DFT results

At the rVV10 level, C12H12N2Te2 (No. 2) shows a volume of 11.3 Å³/atom. Experimentally, it has a volume of 11.63 Å³/atom (93 K, diffraction).
At the DFT-r2SCAN level, Li2TlGaSe4 (I-42m) shows a volume of 25.0 Å³/atom.
At the DFT (LDA) level, LaCu (No. 194) shows a density of states within about 0.2 eV of the Fermi level of 0.844 states/eV per atom.
According to DFT-r2SCAN, NiAgPd2In2 (No. 156) ((11-20) in-plane biaxial strain of +2%) has a volume of 16.6 Å³/atom.
According to DFT-HSE06, PbSnS3 (No. 127) has a calculated band gap of 0.56 eV. Experimentally, PbSnS3 (orthorhombic, Pnma) has a band gap of 1.05 eV.
At the DFT-HSE06 level, Fr2AsOF5 (No. 107) shows a calculated smallest direct gap of 5.260 eV.
At the WC level, Ag2CuIn2 (No. 12) shows a density of states within about 0.2 eV of the Fermi level of 0.295 states/eV per atom.
At the TASK level, Y8Pd (No. 189) ((0001) in-plane biaxial strain of -1.6%) shows a density of states within about 0.2 eV of the Fermi level of 1.057 states/eV per atom.
At the DFT-PBEsol level, Ir3Se2Te4 (C2/m) (-1.5% uniaxial strain along [100]) shows a density of states within about 0.2 eV of the Fermi level of 0.176 states/eV per atom, an energy relative to the unstrained cell of 2.690 meV/atom and a uniaxial stress, positive in tension of -2.567 GPa.
At the DFT-HSE06 level, NaCuCdS2 (P3m1) (at 3 GPa) (remark: doubtful) shows a hole mass (harmonic mean over directions) of 0.419 m_e.
At the DFT-HSE06 level, YP (Pm-3m) (remark: doubtful) shows a mean Fermi velocity of 5.129 10⁵ m/s.
At the MN15-L level, AlBNP (C2/m) (at 15 GPa) shows an electron effective mass of 0.45 m_e.
At the DFT-PBEsol level, AgCuAl2S4 (No. 121) ((001) in-plane biaxial strain of +1%) shows a hole mass (harmonic mean over directions) of 0.535 m_e, an energy relative to the unstrained cell of 1.001 meV/atom and a mean in-plane stress, positive in tension of 0.862 GPa.
According to DFT-HSE06, HfAlGe (No. 63) has a calculated band gap of 0.00 eV.
According to mBEEF, VClBr3 (No. 31) has a density of states within about 0.2 eV of the Fermi level of 0.930 states/eV per atom, a spin polarisation near the Fermi level of 100 % and a largest spin moment on one atom of 1.255 μB.
According to DFT-PBEsol, V7Ir (No. 229) has a calculated band gap of 0.00 eV.
According to DFT-HSE06, PbN3I (No. 11) (remark: doubtful: this method may have relaxed the cell to another structure than the given one) has a calculated band gap of 3.36 eV.
At the r2SCAN+D3(BJ) level, zirconium triselenide (No. 11) ((001) in-plane biaxial strain of +3%) shows a calculated band gap of 0.89 eV. In experiments on unstrained ZrSe3 (ZrSe3 type, P21/m), the optical gap is 1.25 eV.
At the PET-OMat-S (machine-learned potential) level, Ti4IrNi3 (R-3m) (+1.6% biaxial strain in the (0001) plane) shows a volume of 14.2 Å³/atom.
According to DFT-PBEsol, Rb2GeH5F (I4mm) has a shear modulus (Hill average) of 8.90 GPa, a Young's modulus (Hill average) of 22.91 GPa, an elastic constant C11 of 35.36 GPa, an elastic constant C12 of 12.42 GPa and an elastic constant C13 of 11.00 GPa.
According to GLLB-SC, Zn3STe2 (No. 156) (ε_[1-100] = -0.5%, uniaxial) has a calculated band gap of 0.76 eV.
At the MACE-MPA-0 (machine-learned potential) level, Pd6Mg2B (No. 225) shows a longitudinal speed of sound in a polycrystal of 4.742 km/s, a transverse speed of sound in a polycrystal of 2.383 km/s and an elastic Debye temperature of 322.7 K.
According to r2SCAN-L, 4Ha-tantalum(IV) selenide (+5.4% shear, axes [1-100] and [0001]) has a density of states within about 0.4 eV of the Fermi level of 0.663 states/eV per atom.
According to HSEsol, Mn4C3O (No. 65) has a calculated band gap of 0.00 eV.